| Formula | Symmetry | Case | expt. | Functional | Remark | Result |
|---|---|---|---|---|---|---|
| T′-La2CuO4 | - | ε_biax = +3% in the (110) plane | - | HSE06 hybrid DFT | - | density of states within about 0.2 eV of the Fermi level 0.085 states/eV per atom; energy relative to the unstrained cell 22.55 meV/atom; mean in-plane stress, positive in tension 8.024 GPa |
| ZrSe3 | P21/m | ε_biax = +3% in the (001) plane | unstrained ZrSe3 (P21/m): volume = 23.74 Å³/atom (diffraction) | r2SCAN+D3(BJ) | - | volume 25 Å³ per atom |
| YVOSe2 | C2/m | - | - | r2SCAN+D3(BJ) | - | density of states within about 0.2 eV of the Fermi level 0.096 states/eV per atom; spin polarisation near the Fermi level 79.41 %; largest spin moment on one atom 1.927 μB |
| PdPtF6 | R-3 | uniaxial [0001] strain of -1% | unstrained PdPtF6 (R-3): volume = 13.11 Å³/atom (diffraction) | MACE-MPA-0 (machine-learned potential) | - | volume 15 Å³ per atom |
| TiPt5P | P4/mmm | - | - | GGA-PBEsol | - | lowest optical phonon at the zone centre (negative if imaginary) 72.25 cm⁻¹ |
| L10 IrMn | P4/mmm | +5.4% shear strain between [110] and [001] | - | HSE06 hybrid DFT | - | calculated band gap 0.0 eV |
| In2AlPAs2 | Cm | - | - | PET-OMAD-S (machine-learned potential) | - | lowest optical phonon at the zone centre (negative if imaginary) 56.98 cm⁻¹ |
| Zr3TiSe8 | Cm | - | - | GGA-PBEsol | - | formation energy -1.2 eV per atom |
| ZrNb2AlC2 | P63/mmc | - | - | DFT-LDA | doubtful: it includes the strain energy of another functional's geometry | formation energy -0.7 eV per atom |
| Hf5Ta | P-62m | - | - | GGA-PBEsol | - | volume 21 Å³ per atom |
| Rb2PdAuF6 | Fm-3m | - | - | r2SCAN meta-GGA | - | formation energy -2.0 eV per atom |
| Mg4Sn3GeP8 | P1 | - | - | PET-OMAD-S (machine-learned potential) | - | volume 24 Å³ per atom |
| Zn4SeTe3 | P3m1 | - | - | mTASK | - | hole mass (harmonic mean over directions) 0.326 m_e |
| GeTe2 | P21/c | on the lattice of SiTe2 | GeTe2 (phase not stated): optical gap = 0.84 eV (film, annealed at 60 °C, partly crystallised, Tauc plot) | HSEsol+SOC | - | calculated band gap 0.2 eV |
| ZrS2 | Fd-3m | - | - | PET-OMat-S (machine-learned potential) | - | volume 24 Å³ per atom |
| Ba2OsBiO6 | R-3 | at 1.5 GPa | - | GGA-PBEsol | not the ground state | volume 15 Å³ per atom |